{"compound": "MgMo4AlC2", "space_group": "P-6m2", "method": "MACE-MPA-0 (machine-learned potential)", "bulk modulus B_0 [GPa]": 148}
{"compound": "gallium arsenide", "space_group": "P4_2/mnm", "system": "under biaxial strain of +1.2% in the (001) plane", "method": "DFT (PBEsol)", "lowest Γ-point phonon frequency excluding acoustic modes (imaginary reported as negative) [1/cm]": 24.91}
{"compound": "Cd2Hg2ZnS5", "space_group": "R3m", "method": "hybrid DFT (HSE06)", "computed bandgap energy [eV]": 1.21}
{"compound": "Ba2AgP", "space_group": "R-3m", "method": "DFT (PBEsol)", "Θ_D (elastic) [K]": 162.4}
{"compound": "A15 trivanadium silicide", "space_group": "Pm-3n", "system": "under uniaxial strain of -1% in the [110] direction", "method": "PET-MAD-S 1.6 (machine-learned potential)", "cell volume per atom [Å3/atom]": 12.8, "expt.": "unstrained V3Si (Pm-3n): volume = 13.30 Å³/atom (diffraction)"}
{"compound": "Ag2AlBSe4", "space_group": "I-4", "method": "DFT (PBEsol)", "shear modulus (VRH average) [GPa]": 17.81, "VRH Young's modulus [GPa]": 49.36, "single-crystal elastic constant C11 [GPa]": 95.92, "single-crystal elastic constant C12 [GPa]": 63.04, "single-crystal elastic constant C13 [GPa]": 61.83}
{"compound": "ScInS3", "space_group": "P2_1/m", "method": "PET-OMat-S+D3(BJ) (machine-learned potential)", "ΔH_f [eV atom⁻¹]": -1.29}
{"compound": "CuAl7", "space_group": "Fmmm", "method": "DFT (PBEsol)", "cell volume per atom [Å3/atom]": 15.5}
{"compound": "Nb5Hf", "space_group": "C2/m", "system": "under uniaxial strain of -1% in the [100] direction", "method": "DFT (PBEsol)", "density of states within about 0.2 eV of the Fermi energy [states/eV per atom]": 1.516, "E(ε) − E(0) [meV per atom]": 0.303, "stress along the uniaxial loading direction (positive for tension) [GPa]": -0.622}
{"compound": "Cd3Zn2STe4", "space_group": "Cm", "method": "DFT (r2SCAN)", "conduction-band effective mass [m0]": 0.11}
{"compound": "ordered Sr0.75Ca0.25S", "space_group": "Cmmm", "method": "r²SCAN+D3(BJ)-ATM", "cell volume per atom [Å3/atom]": 26.1}
{"compound": "Sc3In3GaN7", "space_group": "R3m", "method": "PET-OMat-S (machine-learned potential)", "lowest Γ-point phonon frequency excluding acoustic modes (imaginary reported as negative) [1/cm]": 63.32}
{"compound": "lanthanum tungsten nitride", "space_group": "Pm", "method": "DFT (PBEsol)", "ΔH_f [eV atom⁻¹]": -1.12}
{"compound": "LuOH", "space_group": "R-3m", "method": "DFT (PBEsol)", "bulk modulus B_0 [GPa]": 126}
{"compound": "IrRhZnGa", "space_group": "F-43m", "system": "under biaxial strain of -3% in the (110) plane", "method": "DFT (r2SCAN)", "remark": "without LO-TO splitting", "highest Γ-point phonon frequency [1/cm]": 266}
{"compound": "ZnAsSe2S", "space_group": "P-1", "method": "HSE06+D3(BJ)", "cell volume per atom [Å3/atom]": 21.6}
{"compound": "ordered Ge0.5Si0.5O2", "space_group": "P2_1/c", "method": "DFT (r2SCAN)", "remark": "without LO-TO splitting", "highest Γ-point phonon frequency [1/cm]": 905}
{"compound": "TaNb4", "space_group": "R-3m", "system": "on the lattice of TaMo4", "method": "DFT (r2SCAN)", "lowest Γ-point phonon frequency excluding acoustic modes (imaginary reported as negative) [1/cm]": 135.3}
{"compound": "CaYPtGa", "space_group": "Amm2", "method": "DFT (LDA)", "remark": "doubtful: it relaxed to a cell whose proportions differ from the given one's by over 8%", "ΔH_f [eV atom⁻¹]": -0.86}
{"compound": "rock-salt NaF", "space_group": "Fm-3m", "system": "+3% biaxial strain in the (111) plane", "method": "DFT (r2SCAN)", "a-axis lattice constant [angstrom]": 4.636, "D_calc [g/cm3]": 2.805, "mean nearest-neighbor separation [angstrom]": 2.318, "minimum first-shell coordination distance d_min of F [angstrom]": 2.318, "largest F–ligand distance in the first coordination shell [angstrom]": 2.318, "lattice strain perpendicular to the (111) planes [%]": -2.580, "expt.": "unstrained NaF (cubic, Fm-3m): a = 4.62 Å; unstrained NaF (villiaumite, Fm-3m): density = 2.8 g/cm³ (mineral specific gravity)"}
{"compound": "ordered Cs0.5Rb0.5Br", "space_group": "P4/mmm", "method": "SCAN+rVV10", "computed bandgap energy [eV]": 5.06}
{"compound": "Sr2Sn3O8", "space_group": "C2/m", "method": "rigid-ion Morse (force field)", "shear modulus (VRH average) [GPa]": 40.69, "VRH Young's modulus [GPa]": 107.0, "maximum phonon frequency at Γ (simulation cell) [1/cm]": 736.8, "isotropic Poisson ratio (VRH)": 0.315, "polycrystalline longitudinal sound velocity [km s⁻¹]": 5.214, "speed of sound (shear waves, polycrystal) [km s⁻¹]": 2.708}
{"compound": "In2GaN3", "space_group": "Pm", "method": "hybrid DFT (HSE06)", "avg. distance from Ga to its 4 NNs [angstrom]": 1.991}
{"compound": "Si7Ge9", "space_group": "P3m1", "system": "+2.4% uniaxial strain along [0001], other dimensions held", "method": "PET-OMat-S (machine-learned potential)", "E(ε) − E(0) [meV per atom]": 6.134, "stress along the uniaxial loading direction (positive for tension) [GPa]": 3.627}